Computed values

crystal & symmetry & functional & remark & mean atomic volume [A^3/atom] & experiment \\
\hline
La$_3$CuO$_2$S$_3$ & Pnma & HSEsol & - & 18.7 & volume = 19.20 Å³/atom (diffraction) \\
L21 Ni$_2$TiIn & - & rVV10 & - & 14.6 & - \\
antifluorite Li$_2$Se & Fm-3m & HSE06 & - & 17.9 & volume = 18.05 Å³/atom (diffraction) \\
FeB-type TiSi & Pnma & rVV10 & - & 15.0 & - \\
ordoñezite (ZnSb$_2$O$_6$) & - & BEEF-vdW & - & 11.9 & volume = 11.19 Å³/atom (diffraction) \\
HfB$_2$O$_5$ & P2$_1$/c & BLYP & - & 8.9 & - \\
half-Heusler ErPdBi & - & r²SCAN & - & 24.4 & - \\
zinc-blende CuCl & F-43m & r²SCAN-L & - & 19.4 & volume = 19.90 Å³/atom (diffraction) \\
TlAsSe2 & P2_1/c & MS2 & - & 27.8 & volume = 27.29 Å³/atom (293 K, diffraction) \\
Be4Si2O7(OH)2 & Cmc21 & vdW-DF-cx & - & 8.9 & volume = 8.94 Å³/atom (diffraction) \\
NbBr$_5$ & P-1 & r²SCAN & - & 33.4 & volume = 30.28 Å³/atom (215 K, diffraction) \\
Sc$_5$Sn$_3$ & P6$_3$/mcm & PBEsol & - & 22.7 & volume = 22.85 Å³/atom (diffraction) \\
InBr & Cmcm & RPBE & it relaxed far from the starting structure & 50.9 & volume = 32.67 Å³/atom (diffraction) \\
Ba$_2$ZnV$_2$O$_8$ & P2$_1$/c & PBE+D3 & - & 15.2 & volume = 15.12 Å³/atom (diffraction) \\
Na$_2$SrGeS$_4$ & R3c & PBE & - & 24.1 & volume = 23.15 Å³/atom (296 K, diffraction) \\
Cd12Ge17B8O58 & P-4 & r²SCAN+D3 & - & 11.0 & volume = 11.02 Å³/atom (293 K, diffraction) \\
Tl$_2$SnS$_3$ & C2/m & vdW-DF-cx & - & 26.7 & volume = 27.15 Å³/atom (diffraction) \\
Bi$_7$O$_5$F$_{11}$ & C2 & optB86b-vdW & - & 14.9 & volume = 14.85 Å³/atom (293 K, diffraction) \\
Magnéli phase V$_5$O$_9$ & - & PBEsol & - & 9.8 & volume = 9.99 Å³/atom (diffraction) \\
chalcopyrite ZnGeP2 & I-42d & PBE & - & 20.5 & volume = 20.05 Å³/atom (diffraction) \\
V2CAs & P63/mmc & rVV10 & - & 12.2 & - \\
LuCd$_4$O(BO$_3$)$_3$ & Cm & HSEsol & - & 11.4 & volume = 11.77 Å³/atom (293 K, diffraction) \\
orthorhombic EuF$_3$ & - & revPBE & it relaxed far from the starting structure & 14.7 & volume = 12.74 Å³/atom (diffraction) \\
A15 Mo$_3$Al & Pm-3n & vdW-DF2 & - & 16.2 & - \\
spinel HgCr$_2$S$_4$ & - & optB86b-vdW & - & 19.3 & - \\
defect chalcopyrite HgIn2Te4 & I-4 & SCAN & - & 35.5 & volume = 33.81 Å³/atom (diffraction) \\
L12 HfRh$_3$ & - & r²SCANh & - & 14.9 & volume = 14.96 Å³/atom (diffraction) \\
Sr$_3$Cu$_2$Sc$_2$O$_5$S$_2$ & I4/mmm & revPBE & - & 16.1 & volume = 15.42 Å³/atom (diffraction) \\
zircon-type YbVO$_4$ & - & BLYP & - & 13.8 & volume = 12.87 Å³/atom (diffraction) \\
SeO$_2$ & P4$_2$/mbc & LDA & - & 13.5 & volume = 14.58 Å³/atom (139 K, diffraction) \\
wurtzite AlN & P63mc & r²SCAN+D4 & - & 10.3 & volume = 10.43 Å³/atom (diffraction) \\
B2 YMg & Pm-3m & optB86b-vdW & - & 26.9 & volume = 27.65 Å³/atom (diffraction) \\